With DFT (r2SCAN), we obtain for Y₂CH₂ [I-4m2, tetragonal] a m_e* of 1.50 m_0.
Calculations on GaSc₂N₃ [P-3m1, trigonal] with TASK yield a computed energy band gap of 1.60 eV.
Calculations on half-Heusler titanium nickel tin with PET-OMat-S+D3(BJ) (machine-learned potential) yield a lowest optical-branch frequency at the BZ center (negative for an imaginary mode) of 230.2 cm^-1.
With MACE-MPA-0 (machine-learned potential), we obtain for In₂Cu₂O₅ [P6₃/mmc, hexagonal] an average volume per atom of 13.2 Å^3/atom. Experiment gives In2Cu2O5 (Pna21) a volume of 11.85 Å³/atom (diffraction).
With PET-MAD-S 1.6 (machine-learned potential), we obtain for Lu₄Sb₃P [Pm-3m, cubic] an average volume per atom of 25.8 Å^3/atom.
With DFT-PBEsol, we obtain for Nb₂LiKSe₄ [P-3m1, trigonal] a computed energy band gap of 0.63 eV.
With DFT-PBEsol, we obtain for VNbO₄ [Cmmm, orthorhombic] (remark: not the ground state) a longest O–neighbour distance in the first coordination sphere of 2.007 Å.
Calculations on W₆Ti [Fmmm, orthorhombic] ((001) in-plane biaxial strain of +2.4%) with PET-OMAD-S (machine-learned potential) yield an energy difference ΔE with respect to the unstrained lattice of 21.37 meV/atom and a mean in-plane stress σ_∥ (positive = tensile) of 8.802 GPa.
Calculations on LiPtSi [F-43m, cubic] with DFT (LDA) (remark: without LO-TO splitting) yield a highest optical phonon frequency at Γ of 437 cm^-1.
Calculations on PbSi₄C₅ [R3m, rhombohedral] with DFT-PBE yield an average volume per atom of 12.0 Å^3/atom.
With DFT-PBEsol, we obtain for TaWO₄ [I-4m2, tetragonal] (at 12 GPa, starting from the I-4m2 structure) a mean density of states in a window of roughly ±0.2 eV centred on E_F of 0.206 states/eV per atom.
With vdW-DF-cx, we obtain for FePtPdNi [R3m] (+2% biaxial strain in the (10-10) plane) a magnetic moment per atom of 0.99 μ_B/atom.
With EAM (force field), we obtain for W7Mo [P-4m2] (-1% uniaxial strain along [110]) an average volume per atom of 16.5 Å^3/atom.
With revTPSS, we obtain for YNbO4 [P-4m2] (at 6 GPa) (remark: doubtful) a hole effective mass (harmonic mean over directions) of 1.302 m_0.
With PET-MAD-S 1.6 (machine-learned potential), we obtain for zinc metastannate [C2/m, monoclinic] (at 3 GPa) an average volume per atom of 11.9 Å^3/atom.
Calculations on NiPtCo₂Si₄ [Pm, monoclinic] (biaxially strained by -3% in the (001) plane, cell otherwise fixed) with GFN1-xTB (tight binding) (remark: doubtful: it relaxed to a cell whose proportions differ from the given one's by over 8%) yield an energy difference ΔE with respect to the unstrained lattice of 28.85 meV/atom and a mean in-plane stress σ_∥ (positive = tensile) of -12.29 GPa.